First-principles data

Cs<sub>2</sub>TlAsBr<sub>6</sub> in Fm-3m by GGA-PBE => mean atomic volume 39.6 A^3/atom
TaNb<sub>3</sub>AsP<sub>3</sub> in Cm by GGA-PBEsol => mean atomic volume 15.9 A^3/atom
CoNi3Si8 in C2/m, -0.5% uniaxial strain along [010] by GGA-PBEsol => mean atomic volume 12.8 A^3/atom
In5S5Cl in P21/m, +0.75% biaxial strain in the (001) plane by PET-MAD-S 1.6 (machine-learned potential) => mean atomic volume 24.4 A^3/atom [expt.: unstrained In5S5Cl (P21/m): volume 23.65 Å³/atom (diffraction)]
Pb<sub>6</sub>S<sub>5</sub>Se in P-3m1, -1.2% biaxial strain in the (0001) plane by GGA-PBE => mean atomic volume 27.2 A^3/atom
Sn2S3Te in P3m1 by optB88-vdW => mean atomic volume 25.9 A^3/atom
GeSiO<sub>4</sub> in P2<sub>1</sub> by MACE-MPA-0 (machine-learned potential) => mean atomic volume 16.5 A^3/atom
MgMn in Pm-3m by DFT-LDA => mean atomic volume 15.3 A^3/atom
Ti<sub>2</sub>Pd<sub>3</sub> in Cmcm by PET-OMAD-S (machine-learned potential) => mean atomic volume 15.0 A^3/atom [expt.: volume 15.33 Å³/atom (diffraction)]
Sn<sub>2</sub>SiGeTe<sub>8</sub> in Pmmm by r²SCAN => mean atomic volume 32.8 A^3/atom
GeSiN<sub>2</sub>O in P2<sub>1</sub> by DFT-LDA => mean atomic volume 12.7 A^3/atom
Fe<sub>3</sub>SSe<sub>2</sub> in P4/nmm by rev-vdW-DF2 => mean atomic volume 17.3 A^3/atom